Task: estimate the GGA-PBEsol result for Lu₃ZnN [#123].
Answer: lowest zone-centre optic mode frequency (negative when imaginary) 87.39 cm⁻¹

Task: estimate the PET-OMat-S (machine-learned potential) result for Al₅N₂P₂Bi [#119] (remark: without LO-TO splitting).
Answer: top zone-centre optical mode 567 cm⁻¹

Task: estimate the r²SCAN result for BaYCu₂Si₂ [#164].
Answer: N(E) within ~0.2 eV of EF 0.492 states/eV per atom

Task: estimate the PET-OMAD-S (machine-learned potential) result for Ba₄Ga [#87].
Answer: formation enthalpy -0.17 eV/atom

Q: What does SevenNet-0 (machine-learned potential) give for Ta₂Au₉Ni [#123]?
A: The formation enthalpy is 0.03 eV/atom.

Task: estimate the HSE result for Au2HgSiSeTe3 [P1] (on the lattice of Ag2HgSiSeTe3).
Answer: calculated lowest direct band-gap energy E_dir 0.668 eV

Q: What does DFT-LDA give for ScIrCoB₂ [#119] (remark: doubtful: it includes the strain energy of another functional's geometry)?
A: The formation enthalpy is -0.71 eV/atom.

Measurements on C10H5F5Fe (P21/m) find a = 6.632, b = 10.479, c = 7.011 Å (single crystal, 100 K, single-crystal X-ray diffraction, on the paper's own axes).
Q: What does HSE06+D3 give for C₁₀H₅F₅Fe [#11] (pressurized to 3 GPa) (remark: doubtful: two programs disagree under rVV10)?
A: The unit-cell edge length c is 6.893 angstrom and the volumetric strain is -14.48 %.